Computed values

Calculations on Cd3GeN (Pm-3m) with LDA yield a near-Fermi-level density of states (DOS, window half-width ≈ 0.2 eV) of 0.441 states/eV per atom.
With r²SCAN, we obtain for CdO (Fm-3m, No. 225) a volume of 13.2 Å³/atom. Experiment gives it a volume of 12.95 Å³/atom (diffraction).
Calculations on ScCuSe2 (C2/m, No. 12) with GGA-PBEsol yield a computed minimum direct energy gap of 0.614 eV.
With PET-OMat-S (machine-learned potential), we obtain for B4N3P (P3m1, No. 156) a volume of 7.2 Å³/atom.
Calculations on Pd5GaP (P4/mmm, No. 123) with r²SCAN yield a near-Fermi-level density of states (DOS, window half-width ≈ 0.2 eV) of 0.120 states/eV per atom.
Calculations on Hf5Pt3 (P-4m2, No. 115) (+1% uniaxial strain along [001]) with r²SCAN yield a near-Fermi-level density of states (DOS, window half-width ≈ 0.2 eV) of 0.667 states/eV per atom, an E(ε) − E(0) of 1.749 meV/atom and a uniaxial stress (tension positive) of 2.747 GPa.
Calculations on CaMg3Bi2N6 (P1, No. 1) with r²SCAN (remark: doubtful) yield a static dielectric constant ε0 of 11.4.
Calculations on NbWSSe3 (P3m1) with BEEF-vdW yield a near-Fermi-level density of states (DOS, window half-width ≈ 0.2 eV) of 0.567 states/eV per atom.
With GGA-PBEsol, we obtain for scheelite ScVO4 (-1.5% biaxial strain in the (001) plane) a static dielectric constant ε0 of 21.6.
Calculations on LiTaIrAl (F-43m) (+1.5% biaxial strain in the (001) plane) with GGA-PBEsol (remark: without LO-TO splitting) yield an ω_max(Γ) of 454 cm^-1.
With SG4, we obtain for TiRhAu (C2/c, No. 15) a formation enthalpy of -0.55 eV atom⁻¹.
With r²SCAN+SOC, we obtain for Ga2AlAsSb2 (P3m1, No. 156) (remark: doubtful: it includes the strain energy of another functional's geometry) a formation enthalpy of -0.29 eV atom⁻¹.
With HSE, we obtain for In3Al4Sb7 (R3m, No. 160) a computed bandgap of 1.17 eV.
Calculations on Ta2Mn2Ir3Rh (Fmmm, No. 69) with r²SCAN yield a near-Fermi-level density of states (DOS, window half-width ≈ 0.2 eV) of 0.496 states/eV per atom, a spin polarization P close to the Fermi level of -34.80 % and a maximum local spin moment of 3.745 μB.
With B3LYP, we obtain for AlBP2 (P-4m2, No. 115) (+1% biaxial strain in the (001) plane, other dimensions held) a computed minimum direct energy gap of 2.268 eV.
With GGA-PBEsol, we obtain for NiRh2Al3 (P-3m1) (remark: without LO-TO splitting) an ω_max(Γ) of 333 cm^-1.
With SevenNet-0 (machine-learned potential), we obtain for Ca2AuCuP2 (P-6m2, No. 187) (+0.5% biaxial strain in the (10-10) plane) a volume of 20.0 Å³/atom.
Calculations on NaCa2CsCl6 (R3, No. 146) (on the lattice of NaSr2CsCl6) with HSE06+BSE yield a refractive index at 589 nm including excitonic effects of 1.772.
Calculations on ZnHg3S4 (I-42m) with HSE yield a density of 6.797 g/cm3, a nearest-neighbor distance averaged over all atoms of 2.436 Å, a length of lattice vector a of 5.797 Å, a c lattice constant of 11.57 Å and a mean distance d_avg of the 4 nearest atoms from the Zn site of 2.362 Å.
With GGA-PBEsol, we obtain for W4Mo2C3Si3 (P3m1, No. 156) an electron-phonon resistivity at 300 K of 61.3 micro-ohm cm.
With PET-MAD-S 1.6 (machine-learned potential), we obtain for Sc2S2Se (Immm, No. 71) a formation enthalpy of -2.13 eV atom⁻¹.
Calculations on Y3Zn2Si (P4/mmm, No. 123) with GAM yield a computed bandgap of 0.00 eV.
With r²SCAN, we obtain for GaIn3N4 (Pmn21) a lowest zone-center optical phonon frequency (negative if imaginary) of 87.37 cm^-1.
Calculations on Cd3Se2S (Cmc21, No. 36) with HSE yield a computed bandgap of 1.78 eV.